First-principles data

revPBE+D3 gives AlGa3P4 [P-43m] a theoretical band gap of 1.68 eV.

r²SCAN gives TiRuCN [P3m1] a density of states within about 0.2 eV of the Fermi level of 0.450 states/eV per atom, a mean Fermi velocity of 3.281 10⁵ m/s, a Drude plasma energy (mean over directions) of 3.809 eV, a Drude plasma energy (in the basal plane) of 4.577 eV, a Drude plasma energy (along c) of 1.271 eV and a resistivity times mean free path, ρλ (mean over directions) of 13.34 10⁻¹⁶ Ω m².

GGA-PBEsol predicts that CaC₂ [I4/mmm, No. 139] (at 10 GPa) (remark: doubtful) has a hole mass (harmonic mean over directions) of 2.076 m_e.

GGA-PBEsol gives WGeSi [Fdd2] a lowest optical phonon at the zone centre (negative if imaginary) of 127.7 cm⁻¹.

PET-OMAD-S (machine-learned potential) predicts that Sc3BPb [Pm-3m] has a bulk modulus of 80 GPa.

SCAN gives double perovskite IrLaBa₂O₆ [R3̄, No. 148] a theoretical band gap of 0.18 eV.

WC predicts that antifluorite Li₂Te has a theoretical band gap of 2.83 eV.

GGA-PBE predicts that half-Heusler PtHfGe (+2.4% uniaxial deformation along [001]) has a hole mass (harmonic mean over directions) of 0.309 m_e.

MEAM (force field) predicts that B11 AgZr has a volume of 20.0 Å³/atom. In the lab, AgZr (P4/nmm) shows a volume of 19.85 Å³/atom (diffraction).

r2SCAN+D3(BJ) predicts that wurtzite BP (remark: without LO-TO splitting) has a highest zone-center phonon frequency of 827 cm-1. In experiments on BP (zinc blende, F-43m), the highest zone-centre phonon is 794 cm⁻¹ (300 K, Raman scattering).

PET-MAD-S 1.6 (machine-learned potential) predicts that TaZr2NbN4 [P-6m2] has a bulk modulus of 239 GPa.

GGA-PBEsol predicts that CuAl [Pmmn, No. 59] has an electron-phonon coupling constant λ of 0.237 and an electrons' mean free path at 300 K of 19.95 nm.

optB88-vdW gives In₂ScYN₄ [I4̄m2, No. 119] a mean electron effective mass of 0.19 m_e.

GGA-PBEsol predicts that T2-MgAl2C2 [P-3m1] (at 4 GPa) has a change in volume of -2.755 %.

PET-OMAD-S (machine-learned potential) gives ordered Cs₀.₅Li₀.₅F [P4/mmm, No. 123] (remark: doubtful: the cell and its end members may not have kept one structure) an energy of mixing from LiF and CsF in the Fm-3m structure of 488.4 meV/atom.

PBEsol on HSE06 bands + spin-orbit coupling gives sphalerite (ZnS) (+0.8% equibiaxial strain in (001)) an electron mobility at 300 K (mean over directions) of 453.4 cm²/(V s), an electron mobility at 300 K (in the strained plane, on average) of 453.9 cm²/(V s), an electron mobility at 300 K (normal to the strained plane) of 452.5 cm²/(V s), a hole mobility at 300 K (mean over directions) of 52.14 cm²/(V s), a hole mobility at 300 K (in the strained plane, on average) of 49.27 cm²/(V s) and a hole mobility at 300 K (normal to the strained plane) of 57.88 cm²/(V s). Experiment gives unstrained ZnS (sphalerite, F-43m) an electron mobility of 180 cm²/(V s) (298 K). Experiment gives unstrained ZnS (β, zincblende, F-43m) a hole mobility of 10 cm²/(V s).

Vashishta (force field) gives beta-cristobalite SiO₂ [I4̄2d, No. 122] a volume of 14.5 Å³/atom. Measurements on SiO2 (P3221) find a volume of 12.57 Å³/atom (diffraction).

DFT-LDA predicts that W (+2% equibiaxial strain in (111)) has a resistivity times mean free path, ρλ (in the basal plane) of 7.914 10⁻¹⁶ Ω m², a resistivity times mean free path, ρλ (along c) of 7.757 10⁻¹⁶ Ω m², an energy relative to the unstrained cell of 20.26 meV/atom and a mean in-plane stress, positive in tension of 10.64 GPa.

GGA-PBEsol predicts that CdPdF₆ [R3̄, No. 148] has a shear modulus (Hill average) of 16.65 GPa, a Young's modulus (Hill average) of 42.12 GPa, an elastic constant C11 of 45.48 GPa, an elastic constant C12 of 9.94 GPa and an elastic constant C13 of 28.35 GPa.

PBE+D3(BJ) gives GeSiC2 [P-6m2] (+0.75% shear strain between [11-20] and [0001]) a shear modulus (Hill average) of 54.13 GPa, a Young's modulus (Hill average) of 134.5 GPa, an energy relative to the unstrained cell of 0.022 meV/atom, a shear stress of 0.067 GPa and a Poisson's ratio (Hill average) of 0.243.

GGA-PBEsol gives Li2ZrN2 [P-3m1] (+0.8% biaxial strain in the (0001) plane) a mean electron effective mass of 0.75 m_e.

PBEsol+D3 predicts that CuKP [P6₃/mmc, No. 194] has a formation energy of -0.22 eV/atom.

PET-OMat-S (machine-learned potential) predicts that AlAgTi₂ [I4/mmm, No. 139] has an elastic constant C44 of 82.64 GPa, a Poisson's ratio (Hill average) of 0.345, a longitudinal speed of sound in a polycrystal of 5.226 km/s, a transverse speed of sound in a polycrystal of 2.542 km/s and an elastic Debye temperature of 332.4 K.

GGA-PBEsol predicts that ZrCoP [F-43m] has a long-wavelength refractive index (mean over directions) of 4.179 and a birefringence (extraordinary less ordinary index) of 0.000.

GGA-PBEsol predicts that NaCl-type BaSe (-0.5% equibiaxial strain in (001)) has a volume of 35.0 Å³/atom. Measurements on unstrained BaSe (Fm-3m) find a volume of 35.94 Å³/atom (diffraction).

DFT-LDA predicts that CaCu5-type Cu₅Y has a volume of 13.7 Å³/atom. When it is measured, the volume is 14.76 Å³/atom (diffraction).

WC gives TlYTe₂ [R3̄m, No. 166] a theoretical smallest direct gap of 1.167 eV.

GGA-PBEsol predicts that PdTiSi [F4̄3m, No. 216] (at the lattice parameters of HfPdSi) has a mean distance to the nearest neighbour of 2.598 Å and a mean distance from the Ti site to its 4 nearest neighbours of 2.598 Å.

HSE06@PBE predicts that LiBC [P6₃/mmc, No. 194] (+0.5% uniaxial deformation along [11̄00]) has a theoretical band gap of 1.63 eV.

GGA-PBE gives cubic Laves phase Al₂Lu a volume of 19.4 Å³/atom.

GGA-PBEsol gives cubic Laves phase Al₂Sc a volume of 17.8 Å³/atom.

r²SCAN predicts that Cu (at 16 GPa) has a volume of 10.5 Å³/atom. Measurements on Cu (Fm-3m) at ambient pressure find a volume of 11.81 Å³/atom (diffraction).